NbWMo2 in Pm, +3% biaxial strain in the (001) plane; PBE; a-axis length: 5.482 Å; b-axis lattice constant: 4.662 Å; cell parameter along the c axis: 5.397 Å; volumetric mass density: 11.48 g/cm³; avg. NN distance rNN: 2.695 Å; shortest Nb–X distance (X in the first shell): 2.690 Å
ordered Sn0.2Si0.8 in #12, using the GeSi4 cell parameters; PW91; calculated band-gap energy: 0.00 eV
Mg4InSb in #166; PBEsol; formation enthalpy: -0.17 eV atom⁻¹
TiMoN2 in P63/mmc, -1% biaxial strain in the (0001) plane; LDA; a-axis length: 2.789 Å; cell parameter along the c axis: 11.04 Å; volumetric mass density: 7.670 g/cm³; avg. NN distance rNN: 2.115 Å; shortest Ti–X distance (X in the first shell): 2.132 Å; longest Ti–X distance (X = first-shell neighbor): 2.132 Å
Li3Co2VO6 in #12, uniaxial strain ε = -3% along [010]; SevenNet-l3i5 (machine-learned potential); volume per atom: 8.7 Å3/atom
Cd3ZnS4 in Pm; PET-MAD-S 1.6 (machine-learned potential); volume per atom: 23.8 Å3/atom
Mo6GaSb in #200; r²SCAN; DOS within ~0.2 eV of EF: 0.498 states/eV per atom
ZrSi2O6 in #21, at 3 GPa; PBE; volume per atom: 16.9 Å3/atom
V3Co2NiSi3 in #156; MACE-MPA-0 (machine-learned potential); formation enthalpy: -0.24 eV atom⁻¹
ordered InTe0.5S0.5 in #69; r²SCAN; volume per atom: 30.2 Å3/atom
ordered Hf0.75Ti0.25O2 in #121, uniaxial strain ε = +1.2% along [110]; r²SCAN; a-axis length: 4.994 Å; cell parameter along the c axis: 10.36 Å; volumetric mass density: 9.146 g/cm³; avg. NN distance rNN: 1.968 Å; shortest O–X distance (X in the first shell): 1.846 Å; longest O–X distance (X = first-shell neighbor): 2.222 Å
ordered AlSb0.75P0.25 in #215; r²SCAN; calculated direct gap Eg,dir: 1.239 eV
β-germanium(IV) nitride, relaxed from P63; MACE-MPA-0 (machine-learned potential); formation enthalpy: -0.11 eV atom⁻¹; vs expt.: Ge3N4 (phase not stated): formation enthalpy = -15.1 kcal/mol (298 K)
HfTiO4 in I41md; PBEsol; a-axis length: 6.658 Å; cell parameter along the c axis: 6.144 Å; volumetric mass density: 7.082 g/cm³; avg. NN distance rNN: 1.965 Å; vs expt.: HfTiO4 (Pbcn): density = 7.21 g/cm³
HfNbTi2O8 in #8, -0.75% (001) biaxial strain; PBE (remark: doubtful); DOS within ~0.4 eV of EF: 0.353 states/eV per atom
HfSnO4 in #65, uniaxial strain ε = +1% along [010]; MACE-MPA-0 (machine-learned potential); volume per atom: 12.8 Å3/atom
ZrHf2N4 in #160; r²SCAN (remark: doubtful: it includes the strain energy of another functional's geometry); formation enthalpy: -1.83 eV atom⁻¹
HfZr2GeO8 in #111, at 7.5 GPa; PBEsol; a-axis length: 4.988 Å; cell parameter along the c axis: 4.981 Å; volumetric mass density: 7.525 g/cm³; avg. NN distance rNN: 1.939 Å; Ge-site bond length averaged over the 4 nearest neighbours: 1.782 Å
Mg2Ni in #140; PBE; formation enthalpy: -0.18 eV atom⁻¹; vs expt.: Mg2Ni (P6222): formation enthalpy = -51.9 kJ/mol
CrBO3 in R-3c; HSE06; calculated band-gap energy: 4.10 eV
ordered Sn0.5Ge0.25Si0.25 in #6; MACE-MPA-0 (machine-learned potential); modulus of rigidity (Hill average): 19.98 GPa; polycrystalline Young's modulus (Hill): 53.13 GPa; Poisson's ratio (Hill): 0.329; Vickers hardness HV from an empirical formula: 3.018 GPa; polycrystalline longitudinal sound velocity: 3.971 km s⁻¹; transverse elastic wave velocity in the polycrystal: 2.003 km s⁻¹
ordered CuGa0.5Al0.5Se2 in #82; PET-OMat-S+D3(BJ) (machine-learned potential); formation enthalpy: -0.50 eV atom⁻¹
ordered BaZr0.5Ti0.5O3 in #225; PBE; me*: 0.64 m0
rutile germania, +2% (001) biaxial strain; revPBE+D3; strain energy per atom: 6.270 meV/atom; average in-plane normal stress (+ tensile, − compressive): 4.990 GPa
YInN2 in #166, at 4.5 GPa; PBEsol; a-axis length: 3.381 Å; cell parameter along the c axis: 15.82 Å; volumetric mass density: 7.372 g/cm³; avg. NN distance rNN: 2.353 Å; shortest Y–X distance (X in the first shell): 2.359 Å; longest Y–X distance (X = first-shell neighbor): 2.359 Å
ordered Sc0.5Al0.5N in #166; PBE; volume per atom: 10.0 Å3/atom
TaNbCN in #160; r²SCAN; DOS within ~0.2 eV of EF: 0.267 states/eV per atom; ⟨vF⟩: 8.380 10⁵ m/s
scandium mononitride in #186, using the GaN cell parameters; GW (G0W0@PBE); calculated direct gap Eg,dir: 4.133 eV; vs expt.: unstrained ScN (rock-salt, Fm-3m): smallest direct gap = 2.1 eV
GeBi3SbTe7 in #156, (0001) plane strained biaxially by +2.4%, remaining dimensions unchanged; rev-vdW-DF2; hole eff. mass (directional harmonic avg.): 0.109 m0; strain energy per atom: 10.41 meV/atom; average in-plane normal stress (+ tensile, − compressive): 2.012 GPa
FeCoPt2 in #65; r²SCAN; volume per atom: 13.6 Å3/atom
VPd3 in #221; revPBE; formation enthalpy: -0.23 eV atom⁻¹
rhombohedral CsGeBr3 in R3m, -2% biaxial strain in the (0001) plane; PBE (remark: without LO-TO splitting); maximum zone-center phonon frequency (no LO-TO splitting): 177 cm⁻¹; vs expt.: unstrained CsGeBr3 (R3m): highest zone-centre phonon = 160 cm⁻¹ (powder, unpolarised Raman)